Calculated properties

When 2H-CuAlO2 (P63/mmc, hexagonal) is calculated with r2SCAN, the mass density is 5.14 g cm⁻³, the E_compound − E_competing phases is -27 meV atom⁻¹ and the atomisation energy per atom is 5.58 eV atom⁻¹. In the lab, CuAlO2 (rhombohedral, R-3m) shows a density of 5.104 g/cm³ (X-ray).
We ran r2SCAN on Y8Rh7 (Pm-3m) (spin-orbit: if heavy) and found that its line resistivity at 8 nm linewidth and 300 K (square cross-section, r2SCAN with any spin-orbit coupling correction) is 29.1 μΩ·cm.
When rhombohedral MgGe4S2 (R-3m, rhombohedral) (wavelength: 850, thickness: 1500, diameter: 30, bias: 3, gap: HSE06, bands: hse06, electron mobility: 640, hole mobility: 277) is calculated with HSE06, with r²SCAN's spin-orbit correction (remark: with an input set by hand), the theoretical photodiode Eg is 1.13 eV.
We ran r2SCAN on trigonal ThCu2P2(10-13) surface (P-3m1, trigonal) and found that its surface energy is 0.80 J/m2.
When triclinic Ga3N2O2F11 (P-1, triclinic) is calculated with r²SCAN+rVV10, the K0 is 46 GPa.
When orthorhombic CdGa2SiN4 (Pmn21, orthorhombic) is calculated with r²SCAN+rVV10, the heat of formation is -0.73 eV atom⁻¹.
We ran r2SCAN on rutile NbO2 (P42/mnm, tetragonal) and found that its smallest principal plasma frequency ħω_p is 3.07 eV, its principal plasma energy ratio ħω_p,mid/ħω_p,max is 0.46, its flat-surface absorptance averaged over the solar spectrum is 56 %, its light transmittance τv of a layer of thickness 10 nm under daylight illumination is 89 %, its −Re(ε)/Im(ε) at a wavelength of 633 nm is 0.28 and its reflectance at 633 nm is 35 %.
We ran r2SCAN on delta-NiIn and found that its K0 is 137 GPa.
We ran r²SCAN+rVV10 on rhombohedral Ge4Te3Se (R3m, rhombohedral) (temperature: 300) and found that its r2SCAN Boltzmann-transport lattice thermal conductivity κl along the best-conducting direction at 300 K is 2.57 W/(m K), its Tr(κL)/3 of the isotopically pure material at 300 K (BTE, r2SCAN functional) is 2.14 W/(m K), its four-phonon scattering fraction for heat-carrying modes at 300 K from the Boltzmann transport equation with r2SCAN is 11.7 %, its thermal-conductivity-weighted median phonon mean free path at 300 K from r2SCAN BTE calculations is 9.8 nm, its r2SCAN phonon thermal conductivity in the a direction at 300 K from Boltzmann transport theory is 2.57 W/(m K) and its b-axis lattice thermal conductivity at 300 K from the Boltzmann transport equation with r2SCAN is 2.57 W/(m K).
We ran perturbation theory (r²SCAN) on trigonal YAgTe2 (P3m1, trigonal) (temperature: 900, bands: hse06, carriers: holes, doping: 19) and found that its ε∞ used in AMSET is 8.6.
We ran r2SCAN on tetragonal Ag2CdO4 (I41/amd, tetragonal) and found that its theoretical band gap Eg is 0.82 eV.
When cubic Na12MgZn12In4Ge16(1 1 0) surface (I-43m, cubic) is calculated with r2SCAN (remark: perhaps lowered by a distortion), the surface energy is 0.31 J/m2.
We ran r²SCAN+U on tetragonal Li3UF6 (P4/nmm, tetragonal) and found that its mass density is 5.55 g cm⁻³ and its E_compound − E_competing phases is 85 meV atom⁻¹.
When VOF (P21/m) is calculated with r²SCAN+U+rVV10, the net magnetization is 0.67 μB per atom.
We ran HSE06 with spin-orbit coupling on SnGeTe2 (R3m) and found that its HSE06 single-axis weight of the spin polarisation at the bottom of the conduction band is 51 %, its CB-edge spin splitting Δc from HSE06 is 89 meV, its HSE06 band gap including spin-orbit coupling is 0.40 eV, its VBM spin splitting (HSE06) is 124 meV, its linear spin-splitting coefficient at the conduction band minimum (HSE06) is 2.01 eV Å and its overall single-axis fraction of the CBM spin texture (HSE06) is 37 %.
When trigonal CaTiTa2V2Co2Ru3Sb6 (P3m1, trigonal) is calculated with PBEsol, the V/N is 19.1 Å³ per atom.
When hexagonal AuGaO2 (P63/mmc, hexagonal) is calculated with r2SCAN, the K0 is 179 GPa.
When tetragonal Ca4MgS5 (I4/m, tetragonal) is calculated with HSE06, the theoretical direct band gap is 4.09 eV.
We ran HSE06 on 2H-MoSe2 (P63/mmc, hexagonal) and found that its theoretical band gap Eg is 1.47 eV. Measurements on it find a band gap of 1.09 eV (2H).
We ran r²SCAN+rVV10 on Ca2PbS3 (P-3m1) and found that its closest approach in energy of the top valence band to the next lower band around the VBM is 0.83 eV, its hole effective mass in the lightest direction is 0.57 m_e, its largest principal effective mass of holes is 1.44 m_e, its energy separation between the VBM and the opposite-spin valence band edge is 0.00 eV, its VB1–VB2 splitting at the VBM is 1.14 eV and its averaged effective mass of the heavier carrier type (electron or hole) is 1.07 m_e.
We ran a photodiode's simulation (drift-diffusion, with G0W0's gap, HSE06's carriers and r²SCAN's spectrum) on ZnAs2 (P21/c) (wavelength: 850, thickness: 600, diameter: 5, bias: 1.2, gap: G0W0, bands: hse06) and found that its photodiode 3 dB bandwidth is 66.39 GHz, its quantum efficiency at a wavelength of 850 nm is 85 %, its product of 3 dB bandwidth and QE is 56.54 GHz and its saturation photocurrent density is 25386.6 A/cm².
We ran r2SCAN on hexagonal PdP(11-21) surface (P63/mmc, hexagonal) and found that its surface energy is 0.58 J/m2.
We ran r2SCAN on theta-TaN and found that its root mean square Fermi velocity is 3.70 10⁵ m/s, its a-axis plasma frequency is 1.02 eV, its intraband plasma frequency for b-axis polarisation is 1.02 eV and its plasma frequency along the c axis is 0.79 eV.
When trigonal CuIrTe2(0001) surface (P-3m1, trigonal) is calculated with PBEsol, the surface energy is 0.54 J/m2.
We ran r²SCAN+rVV10 on rhombohedral Ca2Pr3As4Br (R-3m, rhombohedral) (remark: 4f moments left out) and found that its net magnetization is 0.00 μB per atom.
We ran phonons alone in r²SCAN, at 300 K on orthorhombic Mg2NiZnGeSi (Pmm2, orthorhombic) (spin-orbit: if heavy) and found that its phonon contribution to the electrical resistivity at 300 K at the r2SCAN level, with any spin-orbit coupling (SOC) correction included is 11.03 μΩ·cm and its r2SCAN electron mean free path at 300 K, including any spin-orbit correction is 12.9 nm.
We ran r²SCAN+U on MnZr(BO3)2 (R-3) and found that its shear modulus G is 67 GPa and its Young modulus is 174 GPa.
When MoO3 (Pna21) is calculated with r²SCAN+U, the V/N is 13.5 Å³ per atom. Experimentally, MoO3 (Pnma) has a volume of 12.68 Å³/atom (293 K, diffraction).
When monoclinic LaYIn2Bi2Sb2 (Pm, monoclinic) is calculated with r²SCAN+rVV10, the mass density is 7.93 g cm⁻³, the atomisation energy per atom is 3.77 eV atom⁻¹ and the DOS at the Fermi level is 0.242 per eV per atom.
We ran Boltzmann equation in r²SCAN on orthorhombic Ca2CrRe2O12 (Pba2, orthorhombic) and found that its mean phonon Γ/ω (r2SCAN, 300 K) is 23.4 %.
When orthorhombic TaNb5InSb (Pmm2, orthorhombic) is calculated with phonons alone in r²SCAN, at 300 K, the electronic mean free path ℓ at T = 300 K calculated with r²SCAN is 1.0 nm.
We ran r²SCAN+U+rVV10 on orthorhombic LuCuO3 (Pbcm, orthorhombic) and found that its theoretical Kane energy at the minimum direct band gap is 0.01 eV and its theoretical blueshift of the optical absorption onset from the electronic band gap is 0.57 eV.